Computed values

Formula  Space group  System  experiment  Method  Result
Rh4Ni  I4/m  -  -  LDA (VWN)  D(E) averaged from about 0.2 eV below to about 0.2 eV above E_F 1.523 states/eV per atom
Mo  Im-3m  -3% uniaxial strain along [001]  unstrained Mo (Im-3m): volume = 15.59 Å³/atom (diffraction)  r2SCAN  volume 15.4 Å³ per atom
TiPdPtIn  F-43m  -  -  HSE06  volume 16.4 Å³ per atom
Hf3ZrCN3  Pm-3m  -  -  r²SCAN+SOC  volume 11.9 Å³ per atom
MgZn5Se6  Cm  -  -  HSE06  reciprocal of the direction-averaged inverse hole effective mass 0.342 mₑ; alloy formation enthalpy from the R3m parent compounds MgSe and ZnSe 6.598 meV per atom
Y3Ru2Ni  P4/mmm  +2% biaxial strain in the (110) plane  -  r2SCAN  volume 19.8 Å³ per atom
Nb2CN  Pmmn  -  -  HISS  computed energy gap 0.00 eV
LiLuZn  P-62m  -  -  SevenNet-l3i5 (machine-learned potential)  elastic stiffness coefficient c44 24.61 GPa; Poisson's ratio (Hill) 0.346; longitudinal sound speed in the polycrystalline material 3.312 km/s; transverse elastic wave velocity in the polycrystal 1.607 km/s; θ_D from the mean sound velocity 197.7 K